Simulation summary

Task: estimate the HSE06+D3 result for Rb2O in P-3m1.
Answer: average volume per atom 26.1 Å³/atom
In the lab, Rb2O (Fm-3m) shows a volume of 25.52 Å³/atom (diffraction).

Q: What does the study of a defect (r²SCAN+rVV10, against HSE06's band edges) give for a native H interstitial in Na2PdH6 in Fm-3m, #225?
A: The E_form (mid-gap Fermi level, growth conditions favoring the defect) is 0.56 eV.

Q: What does our DFT code (PBEsol) give for Si: silicon with 1 As and 1 B added, and 1 Si removed, in charge state −1, structure 78688b?
A: The E_rel (start = 0) is -0.60 eV.

Q: What does VASP (PBEsol with hybrid band edges) give for 10^16.5 cm⁻³ S-doped CuI from growth at 350 °C and anion share 0.81?
A: The log10 p (cm^-3) is 19.22, the log₁₀ of the concentration of compensating charges in cm⁻³ is 18.07, the log10 of the solubility limit in cm⁻³ is 18.57 and the dopant chemical potential relative to saturation is -0.131 eV.

Q: What does r²SCAN+rVV10 give for LiBaIr in P4/nmm?
A: The average volume per atom is 22.1 Å³/atom.

Q: What does r²SCAN give for Li2WO4 in Fd-3m, #227?
A: The theoretical min. direct gap is 5.27 eV.

Q: What does VASP (PBEsol with hybrid band edges) give for GaAs grown in a hydrogen ambient (10^−1 bar, 900 °C, anion share 0.5) with Be at a doping level of 10^19.7 cm⁻³ and given a post-growth anneal at 400 °C?
A: The log10 p (cm^-3) is 19.70, the log₁₀ of the concentration of compensating charges in cm⁻³ is 17.05 and the dopant chemical potential relative to saturation is -0.216 eV.

Q: What does HSE give for CsSn2I5 in I4/mcm?
A: The theoretical electronic band gap is 2.06 eV.